First-principles data

## Ti4PbSn (space group P-6m2)
LAK results
average volume per atom: 19 A^3/atom

## Al$_2$GaScN$_4$ (space group Cm, #8)
DFT-PBEsol results
average volume per atom: 12 A^3/atom

## Si$_4$Se$_5$S (space group C2/m, #12)
DFT-PBEsol results
average volume per atom: 20 A^3/atom

## In$_4$N$_2$PSb (space group Amm2, #38)
DFT (r2SCAN) results
average volume per atom: 22 A^3/atom

## Ti$_2$WHfSi$_4$ (space group Pmm2, #25), under 3 GPa pressure
DFT-PBEsol results
average volume per atom: 15 A^3/atom

## BaLa2O2 (space group I4/mmm), +3% biaxial strain in the (110) plane
AM05 results
remark: doubtful: it relaxed to a cell whose proportions differ from the given one's by over 8%
average volume per atom: 33 A^3/atom

## Ni$_7$Fe$_2$Mn$_5$ (space group P4/mmm, #123), biaxially strained by +1.2% in the (001) plane
DFT-PBEsol results
average volume per atom: 12 A^3/atom

## PtRu8 (space group I4/mmm)
DFT-PBEsol results
average volume per atom: 14 A^3/atom

## SnSi$_4$C (space group P3m1, #156), biaxially strained by -3% in the (0001) plane
r2SCAN+rVV10 results
average volume per atom: 17 A^3/atom

## CuUCsSe$_3$ (space group Cmcm, #63), biaxially strained by +0.5% in the (100) plane
SevenNet-l3i5 (machine-learned potential) results
average volume per atom: 30 A^3/atom
experiment: unstrained CuUCsSe3 (Cmcm): volume 29.22 Å³/atom (153 K, diffraction)

## Ga2Al2B3As7 (space group R3m), at 5 GPa
DFT (r2SCAN) results
average volume per atom: 18 A^3/atom

## Zr6OsNi (space group I4/mmm)
DFT (r2SCAN) results
average volume per atom: 20 A^3/atom

## Fe$_8$S$_4$TeSe$_3$ (space group I4mm, #107), +2.4% uniaxial strain parallel to [100]
r2SCAN+D3(BJ) results
average volume per atom: 17 A^3/atom

## SnPt$_8$ (space group I4/mmm, #139), biaxially strained by +0.8% in the (110) plane
PET-OMat-S (machine-learned potential) results
average volume per atom: 16 A^3/atom

## Zr4InGa (space group No. 12)
DFT (r2SCAN) results
average volume per atom: 21 A^3/atom

## AuPd$_5$ (space group P4/mmm, #123)
DFT (r2SCAN) results
average volume per atom: 15 A^3/atom

## DyHO$_2$ (space group P2$_1$/m, #11)
DFT (r2SCAN) results
average volume per atom: 11 A^3/atom

## HfRb$_4$S$_4$ (space group I-42m, #121), under 2 GPa pressure
DFT (r2SCAN) results
average volume per atom: 36 A^3/atom

## BaLi2Si (space group P63/mmc)
DFT (r2SCAN) results
average volume per atom: 24 A^3/atom
experiment: BaLi2Si (Pmmn): volume 25.00 Å³/atom (diffraction)

## C$_6$H$_5$FN$_2$ (space group P-1, #2), under 3 GPa pressure
PET-MAD-S 1.6+D3(BJ) (machine-learned potential) results
average volume per atom: 9 A^3/atom

## Al$_2$In$_4$P$_3$Sb$_2$As (space group R3, #146), biaxially strained by -1.5% in the (10-10) plane
DFT-PBEsol results
average volume per atom: 26 A^3/atom

## W3Mo2 (space group Fmmm), -0.75% uniaxial strain along [001]
DFT-PBEsol results
average volume per atom: 16 A^3/atom

## ZnP$_2$ (space group Pna2$_1$, #33)
DFT (r2SCAN) results
average volume per atom: 20 A^3/atom
experiment: ZnP2 (P43212): volume 19.82 Å³/atom (diffraction)

## Sc$_5$SiTe$_4$ (space group I4/m, #87), biaxially strained by +3% in the (001) plane
hybrid DFT (HSE06) results
average volume per atom: 26 A^3/atom

## FeMnGe$_2$ (space group P4/mmm, #123)
PET-OMat-S (machine-learned potential) results
average volume per atom: 12 A^3/atom

## Sn$_6$GeSi$_5$ (space group P3m1, #156), biaxially strained by +1.5% in the (11-20) plane
PET-MAD-S 1.6+D3(BJ) (machine-learned potential) results
average volume per atom: 28 A^3/atom

## GeH$_2$Br$_2$ (space group C2/m, #12)
DFT (LDA) results
remark: doubtful: it relaxed to a cell whose proportions differ from the given one's by over 8%
average volume per atom: 21 A^3/atom

## Ni2TeSe3 (space group R-3m)
r2SCAN+D3(BJ) results
average volume per atom: 20 A^3/atom

## Zr$_3$Sr$_2$O$_8$ (space group C2/m, #12), under 12 GPa pressure
SevenNet-0+D3(BJ) (machine-learned potential) results
average volume per atom: 14 A^3/atom

## SnGe$_4$Si$_7$ (space group P3m1, #156), biaxially strained by +3% in the (0001) plane
vdW-DF2 results
average volume per atom: 25 A^3/atom

## BiSnIn (space group P-43m, #215)
PET-OMat-S (machine-learned potential) results
average volume per atom: 33 A^3/atom

## Pb$_4$Hg$_2$SeTe$_5$ (space group P3m1, #156)
PET-OMAD-S+D3(BJ) (machine-learned potential) results
average volume per atom: 39 A^3/atom